DFT results

HSE06 run on NiCa2IO6 in P21/c finished: calculated band gap = 0.1 eV
HSE06 run on TiFeRuSi in F-43m finished: calculated band gap = 1.4 eV
r2SCAN run on AgHfY2 in P4/mmm finished: calculated band gap = 0.0 eV
HSE06 run on NdPr2Tl3Te6 in C2/m (remark: 4f levels left out) finished: calculated band gap = 0.9 eV
GW (G₀W₀@r2SCAN) run on BeZnO2 in I-42d finished: calculated band gap = 5.5 eV
HSE06 run on PuPbO4 in Pbcm finished: calculated band gap = 1.9 eV
HSE06 run on ZrNpAgS4 in Imma finished: calculated band gap = 0.5 eV
HSE06 run on γ-GeSe in P63mc finished: calculated band gap = 0.2 eV; vs experimental value: GeSe (P63mc): optical gap = 0.5 eV (nanostructure, doped, 295 K, synchrotron FTIR absorbance)
HSE06 run on GaCu2AgS4 in Pmn21 finished: calculated band gap = 0.0 eV
HSE06 run on WCsF6 in C2/c finished: calculated band gap = 2.1 eV
HSE06 run on Na3LiCrSbO6 in C2 finished: calculated band gap = 4.5 eV
r2SCAN run on BaCs2P2O7 in P21/c finished: calculated band gap = 5.5 eV
HSE06 run on TiZn2ON2 in Cmc21 finished: calculated band gap = 3.4 eV
r2SCAN run on Al2Cu4Ca3 in C2/m finished: calculated band gap = 0.0 eV
HSE06 run on PtCs2I4 in I4/mmm finished: calculated band gap = 2.5 eV
r2SCAN run on NiPtCu3 in Pnma finished: calculated band gap = 0.0 eV